Computed values

With DFT-LDA, we obtain for Cd₂HfSnO₆ (C2/m, No. 12) a transverse speed of sound in a polycrystal of 2.647 km/s and an elastic Debye temperature of 387.5 K.

With DFT (PBE), we obtain for RuOS (Pmn2₁, No. 31) (under biaxial strain of +1.6% in the (001) plane) a computed smallest direct gap of 1.292 eV.

As measured, CuGaSe2 (I-42d) has a band gap of 1.68 eV (chalcopyrite). With HSE06 hybrid DFT, we obtain for chalcopyrite copper gallium diselenide a computed smallest direct gap of 1.145 eV.

With DFT (PBEsol), we obtain for AlIn₃SbP₃ (R3m, No. 160) a formation energy of -0.2 eV/atom.

With r2SCAN meta-GGA, we obtain for Ba2OsAlS6 (Fm-3m) a density of 5.269 g/cm³, a mean distance to the nearest neighbour of 2.573 Å, a lattice constant a of 9.519 Å and a mean distance from the S site to its 2 nearest neighbours of 2.380 Å.

Calculations on Cd3ZnSe4 (Cm) (-2% biaxial strain in the (010) plane) with SevenNet-0 (machine-learned potential) yield a volume of 28 Å³/atom.

Calculations on Sr₂TiFeO₆ (Fm-3m, No. 225) (using the Sr₂RuFeO₆ cell parameters) with HSE06 hybrid DFT yield a magnetic moment of 0.4 μB/atom.

With PET-OMat-S (machine-learned potential), we obtain for Ta2O5 (Pmmn) (+2.25% biaxial strain in the (001) plane) (remark: without LO-TO splitting) a highest zone-center phonon of 886 cm-1.

Calculations on ZrSi₂O₆ (C2, No. 5) with DFT (PBE) yield an electron effective mass of 0.64 m_e.

Calculations on ZrSSe (P-6m2) with r2SCAN+rVV10 (remark: doubtful) yield a density of states within about 0.2 eV of the Fermi level of 0.136 states/eV per atom.

In experiments on unstrained InP (zinc blende, F-43m), the highest zone-centre phonon is 302 cm⁻¹ (confocal micro-Raman). With PBEsol+D3(BJ), we obtain for InP (indium phosphide) (P6₃mc, No. 186) (using the InAs cell parameters) (remark: without LO-TO splitting) a highest zone-center phonon of 295 cm-1.

With optB88-vdW, we obtain for HfVO₄ (I-4m2, No. 119) a density of states within about 0.2 eV of the Fermi level of 0.576 states/eV per atom, a spin polarisation near the Fermi level of 98.66 % and a largest spin moment on one atom of 1.016 μB.

Calculations on Li₂NbBiO₆ (R3, No. 146) (under biaxial strain of +4.5% in the (0001) plane) with optB88-vdW (remark: doubtful) yield a hole mass (harmonic mean over directions) of 3.050 m_e.

As measured, MgH2 (rutile, P42/mnm) at ambient pressure has a density of 1.419 g/cm³ (X-ray). As measured, MgH2 (rutile, tetragonal, P42/mnm) at ambient pressure has a = 4.517, c = 3.022 Å (300 K, synchrotron powder XRD). With DFT (PBE), we obtain for α-magnesium hydride (P4₂/mnm, No. 136) (under 16 GPa) a lattice constant a of 4.129 Å, a lattice constant c of 2.891 Å, a density of 1.774 g/cm³, a mean distance to the nearest neighbour of 1.785 Å, a shortest distance from Mg to its first shell of neighbours of 1.785 Å and a longest distance from Mg to its first shell of neighbours of 1.838 Å.

With Stillinger-Weber (force field), we obtain for an ultrathin sheet of W₂S₃Se (in-plane strain: +1%, biaxial) an energy relative to the unstrained cell of 2.761 meV/atom and a mean in-plane stress, positive in tension of 1.481 N/m.

Calculations on CdZn₇S₆Te₂ (P3m1, No. 156) with HSE06@PBE yield a computed band gap of 1.0 eV.